According to PET-OMat-S (machine-learned potential), Li2AgCd in F-43m has a B_0 of 40 GPa.
According to PET-OMat-S (machine-learned potential), Ge3Hf3N8 in P-6 has a B_0 of 141 GPa.
At the DFT-PBE level, HfN in Fm-3m (on the lattice of TiN) shows a B_0 of 555 GPa. Measurements on unstrained HfN (rock salt, Fm-3m) find a bulk modulus of 306 GPa (from single-crystal elastic constants).
At the PET-OMat-S (machine-learned potential) level, PdPtSi2 in Pmc21 shows a B_0 of 159 GPa.
At the DFT-PBEsol level, LiCoOSe in R3m shows a B_0 of 53 GPa.
At the MACE-MPA-0 (machine-learned potential) level, PbGe2Si3N8 in Pm shows a B_0 of 131 GPa.
According to SevenNet-l3i5 (machine-learned potential), WTi2VSi4 in Pmm2 (remark: doubtful: it relaxed to a cell whose proportions differ from the given one's by over 8%) has a B_0 of 179 GPa.
According to DFT-PBEsol, TiSiO4 in F-43m has a B_0 of 117 GPa.
At the WC level, R8 Si in R-3 shows a B_0 of 87 GPa. Measurements on it find a bulk modulus of 108 GPa (Si-XII (r8), pressure derivative fixed at 5, compression).
According to SevenNet-l3i5 (machine-learned potential), Co2Pt2GeSi3 in Pm has a B_0 of 165 GPa.
According to MACE-MPA-0 (machine-learned potential), BaPbSn2O6 in P4/mmm has a B_0 of 137 GPa.
According to PET-MAD-S 1.6 (machine-learned potential), ZnTe in P6422 has a B_0 of 54 GPa. When ZnTe (F-43m) is measured, the bulk modulus is 50.9 GPa.
At the DFT-PBE level, Fe in Fm-3m (remark: doubtful) shows a B_0 of 287 GPa. As measured, Fe (bcc, Im-3m) has a bulk modulus of 160 GPa.
According to PBE+D3(BJ), AlPS2Te2 in C2 has a B_0 of 14 GPa.
At the PET-OMat-S (machine-learned potential) level, PtNiCu3 in P3m1 shows a B_0 of 138 GPa.
At the SevenNet-l3i5 (machine-learned potential) level, Pb3ZrNb2O9 in Pm shows a B_0 of 115 GPa.
According to MACE-MPA-0 (machine-learned potential), Ir2P in Fm-3m has a B_0 of 284 GPa. When it is measured, the bulk modulus is 306 GPa (cubic anti-fluorite (CaF2-type), 300 K, synchrotron powder XRD in diamond anvil cell).
According to CHGNet 0.3.0 (machine-learned potential), NiZnO2 in P1 (remark: doubtful: it relaxed to a cell whose proportions differ from the given one's by over 8%) has a B_0 of 103 GPa.
According to PBE+D3(BJ), PbZnI4 in R-3m has a B_0 of 16 GPa.
At the MACE-MPA-0 (machine-learned potential) level, Sn3SSe2 in P-3m1 shows a B_0 of 50 GPa.
According to revPBE, SrFI in P63/mmc has a B_0 of 33 GPa.
According to GFN1-xTB (tight binding), Ge7Si in Pmn21 has a B_0 of 66 GPa.
According to PET-OMat-S+D3(BJ) (machine-learned potential), BiSb3Te6 in R-3m has a B_0 of 34 GPa. In experiments on BiSb3Te6 (alloy, R-3m), the bulk modulus is 39 GPa (ultrasonic pulse-echo).
According to DFT-PBEsol, TiVC2 in P4/mmm has a B_0 of 296 GPa.
At the MACE-MPA-0 (machine-learned potential) level, anatase IrO2 shows a B_0 of 171 GPa.
According to revPBE, B2 GaRu in Pm-3m has a B_0 of 178 GPa.
At the DFT (LDA) level, K3P in P63/mmc (on the lattice of K3As) shows a B_0 of 14 GPa.
According to DFT-PBE, TaIr3 in Pm-3m (on the lattice of ZrIr3) has a B_0 of 267 GPa.
At the MACE-MPA-0 (machine-learned potential) level, Th2ZnN3 in Immm shows a B_0 of 143 GPa.
According to PW91, LuIn3 in Pm-3m has a B_0 of 55 GPa.
At the MACE-MPA-0 (machine-learned potential) level, ZnCdSn2O6 in R3 shows a B_0 of 129 GPa.
According to DFT-PBE, GaScNAs in P3m1 has a B_0 of 87 GPa.